{"formula": "C15H7Cl2N4O2", "sg": "P2_1/c, No. 14", "case": "at a pressure of 1 GPa", "expt.": "C15H7Cl2N4O2 (P21/c) at ambient pressure: volume = 11.85 Å³/atom (293 K, diffraction)", "xc": "HSE06+D3(BJ)", "atomic volume [Å3/atom]": 10.8}
{"formula": "Sc3Pd2GaSn3", "sg": "P-6, No. 174", "xc": "PBEsol+D3(BJ)-ATM", "atomic volume [Å3/atom]": 19.0}
{"formula": "BaSrZr2O6", "sg": "I-42m, No. 121", "xc": "DFT-r2SCAN", "atomic volume [Å3/atom]": 14.4}
{"formula": "Ba3SrAu2O", "sg": "C2/m, No. 12", "case": "-1% axial strain in the [010] direction", "xc": "DFT-PBEsol", "remark": "doubtful: it relaxed to a cell whose proportions differ from the given one's by over 8%", "atomic volume [Å3/atom]": 30.9}
{"formula": "CaCr2In4", "sg": "I4/mmm, No. 139", "xc": "DFT-r2SCAN", "remark": "not the ground state", "atomic volume [Å3/atom]": 22.5}
{"formula": "La3CuSnSe7", "sg": "P63", "xc": "MACE-MPA-0 (machine-learned potential)", "atomic volume [Å3/atom]": 26.8}
{"formula": "HfTiPtS6", "sg": "P3m1, No. 156", "xc": "DFT (LDA)", "atomic volume [Å3/atom]": 18.5}
{"formula": "BiO2", "sg": "Fm-3m", "expt.": "BiO2 (P21/m): volume = 23.80 Å³/atom (298 K, diffraction)", "xc": "MS-B86bl", "atomic volume [Å3/atom]": 13.9}
{"formula": "Mg2CdHgSeTe3", "sg": "Pm", "xc": "DFT-r2SCAN", "atomic volume [Å3/atom]": 32.8}
{"formula": "C8H8O2Te2", "sg": "P-1, No. 2", "case": "+1% equibiaxial strain in (001)", "xc": "r²SCAN+D3(BJ)", "atomic volume [Å3/atom]": 11.7}
{"formula": "AgAl3", "sg": "P6_3/mmc, No. 194", "xc": "DFT-PBEsol", "atomic volume [Å3/atom]": 17.8}
{"formula": "Cd6SeTe5", "sg": "P3m1", "xc": "Stillinger-Weber (force field)", "atomic volume [Å3/atom]": 32.9}
{"formula": "Sc6TiV3Ag2", "sg": "I4mm, No. 107", "xc": "DFT-r2SCAN", "remark": "not the ground state; doubtful", "atomic volume [Å3/atom]": 19.9}
{"formula": "Zn3SiGe2C3S3", "sg": "P31m, No. 157", "case": "P31m site ordering, fraction of unlike pairs = 33%", "xc": "DFT-r2SCAN", "atomic volume [Å3/atom]": 14.7}
{"formula": "Hg3Zn2Te5", "sg": "R3m, No. 160", "xc": "PET-MAD-S 1.6 (machine-learned potential)", "atomic volume [Å3/atom]": 32.7}
{"formula": "Ti5In4Ga", "sg": "P4/mmm, No. 123", "case": "+3% axial strain in the [110] direction", "xc": "DFT-r2SCAN", "atomic volume [Å3/atom]": 18.5}
{"formula": "L12 Cu3Ag", "sg": "Pm-3m, No. 221", "xc": "N12-SX", "atomic volume [Å3/atom]": 13.2}
{"formula": "Fe7Co2Al3", "sg": "Immm, No. 71", "case": "Immm site ordering, fraction of unlike pairs = 33%", "xc": "PET-OMat-S (machine-learned potential)", "atomic volume [Å3/atom]": 11.6}
{"formula": "BeZn5Te6", "sg": "P3m1, No. 156", "xc": "DFT-r2SCAN", "atomic volume [Å3/atom]": 27.6}
{"formula": "SnGeIn2O5", "sg": "P3m1, No. 156", "xc": "rev-vdW-DF2", "atomic volume [Å3/atom]": 14.2}
{"formula": "SiTe2", "sg": "Pa-3, No. 205", "case": "-1.6% axial strain in the [111] direction", "xc": "HISS", "atomic volume [Å3/atom]": 24.9}
{"formula": "ScGe3BiTe6", "sg": "R3m, No. 160", "case": "at a pressure of 2 GPa", "xc": "rev-vdW-DF2", "atomic volume [Å3/atom]": 28.1}
{"formula": "Mg6Zr3Sc5", "sg": "Amm2, No. 38", "case": "Amm2 site ordering, fraction of unlike pairs = 50%", "xc": "MACE-MPA-0 (machine-learned potential)", "atomic volume [Å3/atom]": 23.3}
{"formula": "Y2NiZn", "sg": "P4/mmm, No. 123", "xc": "DFT-HSE06", "atomic volume [Å3/atom]": 21.1}
{"formula": "Y4Ir7Pb6", "sg": "Im-3m", "case": "-0.5% uniaxial strain along [001]", "xc": "PET-MAD-S 1.6 (machine-learned potential)", "atomic volume [Å3/atom]": 20.5}
{"formula": "Mg3Be2Se4Te", "sg": "Imm2, No. 44", "xc": "DFT-r2SCAN", "atomic volume [Å3/atom]": 23.4}
{"formula": "Xe", "sg": "P6_3/mmc, No. 194", "case": "at a pressure of 4.5 GPa", "xc": "PET-OMat-S+D3(BJ) (machine-learned potential)", "atomic volume [Å3/atom]": 39.8}
{"formula": "W3GaC2", "sg": "P6_3/mmc, No. 194", "case": "at a pressure of 16 GPa", "xc": "AM05", "atomic volume [Å3/atom]": 11.5}
{"formula": "PtVMoSe6", "sg": "Cm, No. 8", "xc": "r²SCAN+rVV10", "atomic volume [Å3/atom]": 20.5}
{"formula": "NpRh2Ge2", "sg": "I4/mmm, No. 139", "xc": "DFT-r2SCAN", "atomic volume [Å3/atom]": 17.9}
{"formula": "CaCoSb2", "sg": "P4/nmm, No. 129", "case": "at a pressure of 8 GPa", "xc": "DFT (LDA)", "atomic volume [Å3/atom]": 19.3}
{"formula": "RuIn3", "sg": "P4_2/mnm, No. 136", "case": "-2.4% axial strain in the [100] direction", "xc": "DFT-r2SCAN", "atomic volume [Å3/atom]": 22.4}